Simulation summary

Task: estimate the PBEsol result for Zn$_{2}$HgAsI$_{3}$ in Pm, #6 ((010) plane strained biaxially by +0.8%) (remark: without LO-TO splitting).
Answer: maximum zone-center phonon frequency (no LO-TO splitting) 255 cm^-1

Q: What does TPSS give for MgZnO$_{2}$ in Pmn2$_{1}$, #31?
A: The volume per atom is 12.6 A^3/atom.

Q: What does r2SCAN give for In$_{4}$BiSb$_{2}$Se in I-42m, #121 ((100) plane strained biaxially by -1%)?
A: The density of states within about 0.2 eV of the Fermi energy is 0.254 states/eV per atom, the strain energy is 0.941 meV atom⁻¹ and the average of the two in-plane principal stresses (tension taken as positive) is -0.422 GPa.

Task: estimate the r2SCAN result for Na2InGaSe4 in I-4.
Answer: hole conductivity effective mass (directional harmonic mean) 0.557 m_e, maximum zone-centre phonon frequency ω$_{max}$ of the modelled cell 247.8 cm^-1 and mixing enthalpy with respect to I-42d NaGaSe$_{2}$ and I-42d NaInSe$_{2}$ 1.892 meV atom⁻¹

Task: estimate the rVV10 result for Ti$_{3}$TaSe$_{6}$Te$_{2}$ in P2/m, #10 (remark: without LO-TO splitting).
Answer: maximum zone-center phonon frequency (no LO-TO splitting) 288 cm^-1

Task: estimate the HSE06 result for 4H-Ge in P63/mmc (-1.6% uniaxial strain along [11-20]).
Answer: volume per atom 22.7 A^3/atom
In experiments on unstrained Ge (Fd-3m), the volume is 22.64 Å³/atom (298 K, diffraction).

Q: What does r2SCAN+D3(BJ) give for KNaCs2Se2 in P4mm?
A: The volume per atom is 39.1 A^3/atom.

Task: estimate the DD-r2SCANH result for Rb$_{3}$NbSe$_{3}$Te in R3m, #160.
Answer: calculated bandgap 3.41 eV

Task: estimate the PBEsol+D3(BJ) result for Cd$_{4}$SnSiO$_{8}$ in I-4, #82.
Answer: effective mass of electrons 0.23 m_e

Task: estimate the HSE12s result for Ti$_{2}$ZnGe$_{3}$ in Amm2, #38 ((100) plane strained biaxially by -2%).
Answer: density of states within about 0.2 eV of the Fermi energy 0.354 states/eV per atom, strain energy 9.228 meV atom⁻¹ and average of the two in-plane principal stresses (tension taken as positive) -4.973 GPa

Q: What does r2SCAN give for Al$_{4}$PAs$_{2}$Sb in R3m, #160?
A: The volume per atom is 23.8 A^3/atom.

Task: estimate the HISS result for NbTiGeSi$_{3}$ in C2, #5 (using the HfTiGeSi$_{3}$ cell parameters).
Answer: calculated bandgap 0.00 eV

Q: What does AM05 give for GaAs (gallium arsenide) in P4$_{2}$/mnm, #136 ((001) plane strained biaxially by +3.6%)?
A: The strain energy is 22.34 meV atom⁻¹ and the average of the two in-plane principal stresses (tension taken as positive) is 3.954 GPa.

Task: estimate the PBEsol+U result for Y2Ni2GeSi in P-6m2 (on the lattice of La2Ni2GeSi).
Answer: density of states within about 0.2 eV of the Fermi energy 0.928 states/eV per atom

Q: What does PBEsol give for Ti$_{6}$Se$_{5}$O in P-62m, #189 (remark: doubtful: the cell and its end members may not have kept one structure)?
A: The mixing enthalpy with respect to P-6m2 TiO and P-6m2 TiSe is 167.8 meV atom⁻¹.

Q: What does HSE12s give for Gd$_{3}$GaO in Pm-3m, #221 (-1.2% uniaxial strain parallel to [001]) (remark: not the ground state)?
A: The net spin moment is 4.51 μB/atom.

Q: What does r2SCAN give for AgCuNiSnTe$_{4}$ in I-4, #82 (remark: without LO-TO splitting)?
A: The maximum zone-center phonon frequency (no LO-TO splitting) is 215 cm^-1.

Q: What does PET-OMat-S (machine-learned potential) give for Co$_{2}$ZnSn in Fm-3m, #225 ((110) plane strained biaxially by +0.8%)?
A: The strain energy is 1.317 meV atom⁻¹ and the average of the two in-plane principal stresses (tension taken as positive) is 1.908 GPa.

Q: What does PET-MAD-S 1.6 (machine-learned potential) give for LaAg$_{2}$Al$_{2}$ in I4/mmm, #139 ((110) plane strained biaxially by -1.5%) (remark: doubtful: it relaxed to a cell whose proportions differ from the given one's by over 8%)?
A: The volume per atom is 20.9 A^3/atom.

Task: estimate the HSE12s+SOC result for InAl$_{3}$N$_{3}$As in R3m, #160 ((0001) plane strained biaxially by -0.75%).
Answer: volume per atom 13.9 A^3/atom

Q: What does PBEsol give for KBe$_{4}$As$_{3}$ in P4/mmm, #123 (remark: doubtful)?
A: The mean electronic dielectric constant ε$_{∞}$ is 9.056 and the directionally averaged long-wavelength refractive index is 3.009.

Q: What does vdW-DF2 give for AuBS2 in I-42d (remark: without LO-TO splitting)?
A: The maximum zone-center phonon frequency (no LO-TO splitting) is 545 cm^-1.

Task: estimate the MACE-MPA-0 (machine-learned potential) result for Ba$_{2}$IrO$_{6}$ in Fm-3m, #225.
Answer: formation energy from the elements -1.73 eV/atom

Q: What does PBEsol give for B1 sodium fluoride ((111) plane strained biaxially by +3%)?
A: The strain energy is 5.467 meV atom⁻¹ and the average of the two in-plane principal stresses (tension taken as positive) is 2.534 GPa.

Task: estimate the r2SCAN+D3(BJ) result for GaAlTe$_{3}$ in Cmc2$_{1}$, #36.
Answer: mass per unit volume 5.443 g/cm³, average nearest-neighbor distance 2.631 angstrom, a-axis lattice constant 4.103 angstrom, lattice parameter b 21.21 angstrom, lattice constant c 6.724 angstrom and average bond length from Te to its 3 closest atoms 2.722 angstrom

Task: estimate the rVV10 result for Ge$_{2}$Te$_{2}$SSe in Cm, #8.
Answer: mass per unit volume 4.459 g/cm³, average nearest-neighbor distance 2.442 angstrom, a-axis lattice constant 11.48 angstrom, lattice parameter b 6.328 angstrom, lattice constant c 6.158 angstrom and interaxial angle β in the conventional cell 121.6 degrees

Q: What does PBEsol give for BaRh$_{2}$P$_{2}$ in I4/mmm, #139 (remark: without LO-TO splitting)?
A: The maximum zone-center phonon frequency (no LO-TO splitting) is 383 cm^-1.

Task: estimate the LDA result for CrB-type YGe in Cmcm, #63 (shear strain of +1.2% between the [010] and [100] directions) (remark: without LO-TO splitting).
Answer: maximum zone-center phonon frequency (no LO-TO splitting) 215 cm^-1

Task: estimate the r2SCAN result for Nb$_{4}$Ni$_{4}$SiGe$_{3}$ in I4mm, #107 (+0.75% uniaxial strain parallel to [110]).
Answer: density of states within about 0.4 eV of the Fermi energy 0.697 states/eV per atom, strain energy 0.497 meV atom⁻¹ and uniaxial tensile stress (negative in compression) 1.345 GPa

Task: estimate the r2SCAN result for AgSnF$_{6}$ in P-1, #2 ((001) plane strained biaxially by -1.5%).
Answer: lowest optical phonon frequency at Γ (imaginary shown as negative) 85.65 cm^-1

Q: What does HSE06 give for NiCuGa in Amm2?
A: The volume per atom is 14.3 A^3/atom.

Q: What does rigid-ion Morse (force field) give for Ca$_{4}$MgZnO$_{6}$ in C2/m, #12?
A: The volume per atom is 12.1 A^3/atom.